When InP (F-43m) is measured, the bulk modulus is 71 GPa (from measured elastic constants). PET-OMat-S (machine-learned potential) gives InP (P63/mmc) a compression modulus of 71 GPa. PBE+D3(BJ) predicts that ordered Hf$_{0.5}$Ti$_{0.5}$Se$_{2}$ (No. 164) (on the lattice of HfTiS4) has a compression modulus of 75 GPa. MACE-MPA-0 (machine-learned potential) predicts that Be$_{3}$MgS$_{2}$Te$_{2}$ (No. 160) has a compression modulus of 58 GPa. Measurements on BN (R3m) find a bulk modulus of 33.4 GPa (rhombohedral, energy-dispersive XRD). r2SCAN+rVV10 gives 3R-boron nitride a compression modulus of 146 GPa. r2SCAN+D3(BJ)-ATM predicts that ordered Sr$_{0.5}$Ca$_{0.5}$HfO$_{3}$ (No. 65) has a compression modulus of 169 GPa. BLYP predicts that CdSiMoO$_{6}$ (No. 149) has a compression modulus of 118 GPa. PET-OMat-S (machine-learned potential) predicts that Hg$_{3}$SeTe$_{2}$ (No. 44) has a compression modulus of 37 GPa. PET-OMAD-S (machine-learned potential) gives AlCu (No. 123) a compression modulus of 117 GPa. As measured, LaAs (Fm-3m) has a bulk modulus of 92 GPa. PBE+D3(BJ) predicts that B1 lanthanum arsenide has a compression modulus of 70 GPa. PET-OMat-S (machine-learned potential) gives MnWF$_{6}$ (No. 148) a compression modulus of 12 GPa. PET-MAD-S 1.6 (machine-learned potential) gives SnCdSeTe (No. 123) a compression modulus of 51 GPa. RPBE predicts that Cu2InAlO4 (P-3m1) has a compression modulus of 127 GPa. Experimentally, HfO2 (PbCl2 type, Pnma) has a bulk modulus of 340 GPa. MACE-MPA-0+D3(BJ) (machine-learned potential) gives cubic hafnium oxide a compression modulus of 259 GPa. rigid-ion Morse (force field) predicts that GeTi$_{2}$O$_{6}$ (No. 21) has a compression modulus of 98 GPa. MACE-MPA-0 (machine-learned potential) gives ordered In$_{0.5}$Al$_{0.5}$N (No. 156) a compression modulus of 146 GPa. PET-OMAD-S (machine-learned potential) predicts that Ta4VC5 (I4/mmm) has a compression modulus of 299 GPa. In the lab, YSb (Fm-3m) shows a bulk modulus of 58 GPa (synchrotron powder X-ray diffraction under pressure). CHGNet 0.3.0 (machine-learned potential) predicts that rock-salt yttrium antimonide (No. 225) has a compression modulus of 53 GPa. When Si (Fd-3m) is measured, the bulk modulus is 98 GPa (isothermal). DFT (LDA) gives hexagonal diamond silicon a compression modulus of 97 GPa. PET-OMAD-S+D3(BJ) (machine-learned potential) gives K$_{3}$SbTe$_{4}$ (No. 161) (remark: doubtful) a compression modulus of 25 GPa. DFT (PBE) gives SrMg$_{2}$N$_{2}$ (No. 164) a compression modulus of 93 GPa. DFT (PBEsol) gives ScAlN2 (R-3m) a compression modulus of 233 GPa. MACE-MPA-0 (machine-learned potential) predicts that ordered W$_{0.5}$Mo$_{0.5}$N (No. 194) has a compression modulus of 463 GPa. PET-OMAD-S (machine-learned potential) predicts that InGaBP$_{3}$ (No. 156) has a compression modulus of 85 GPa. DFT (r2SCAN) gives ScTaFe$_{2}$ (No. 225) (on the lattice of TiTaFe2) a compression modulus of 220 GPa. PET-OMat-S (machine-learned potential) gives TiTaNb$_{2}$Co$_{4}$ (No. 38) a compression modulus of 189 GPa. DFT (PBEsol) gives SrAl$_{2}$TiO$_{6}$ (No. 123) (on the lattice of SrAl2HfO6) a compression modulus of 186 GPa. Measurements on KI (Fm-3m) find a bulk modulus of 12.15 GPa (rock salt, single crystal, 298 K, adiabatic, ultrasonic pulse). DFT (PBEsol) predicts that rock-salt potassium iodide has a compression modulus of 12 GPa. PET-MAD-S 1.6 (machine-learned potential) gives YNbCu$_{2}$Si$_{4}$ (No. 99) a compression modulus of 119 GPa. DFT (r2SCAN) predicts that AlAg (P4/mmm) has a compression modulus of 101 GPa. PET-OMAD-S (machine-learned potential) predicts that VTiSi$_{2}$ (No. 65) has a compression modulus of 152 GPa. MACE-MPA-0+D3(BJ) (machine-learned potential) gives In3Ga2AlSb6 (Cm) a compression modulus of 49 GPa. r2SCAN+rVV10 predicts that ordered Zr$_{0.5}$Ti$_{0.5}$SSe (No. 156) has a compression modulus of 37 GPa.